Computed values

crystal; symmetry; measured; theory; remark; result
perovskite YTiO3; -; ordered moment 0.753 μB (for Ti, 2 K, neutron powder diffraction); SCAN; -; local spin moment on Ti 0.65 μ_B
β-Ti3Au; Pm-3n, cubic; -; r2SCAN; -; local spin moment on Ti 0.00 μ_B
intermetallic TiMn2; P6_3/mmc, hexagonal; -; HSEsol; -; "local spin moment on Ti 0.94 μ_B; local spin moment on Mn 3.84 μ_B"
Ti2Ga; P63/mmc; -; r2SCAN; -; local spin moment on Ti 1.05 μ_B
rhombohedral TiF3; R-3c, rhombohedral; -; SCAN; -; local spin moment on Ti 0.72 μ_B
TiOCl; Pmmn, orthorhombic; -; PBE; -; local spin moment on Ti 0.00 μ_B
CdI2-type TiCl2; -; -; BLYP; it relaxed far from the starting structure; local spin moment on Ti 1.36 μ_B
C14 TiCr2; P6_3/mmc, hexagonal; -; optB86b-vdW; -; "local spin moment on Ti 0.00 μ_B; local spin moment on Cr 0.00 μ_B"
Na2Ti2Sb2O; I4/mmm, tetragonal; -; HSEsol; -; local spin moment on Ti 0.69 μ_B
half-Heusler TiNiSb; -; -; PBE0; -; local spin moment on Ti 0.79 μ_B
B2 TiNi; Pm-3m; -; r2SCANh; -; "local spin moment on Ti 0.71 μ_B; local spin moment on Ni 1.12 μ_B"
Heusler Pd2TiIn; -; -; RPBE; -; local spin moment on Ti 0.00 μ_B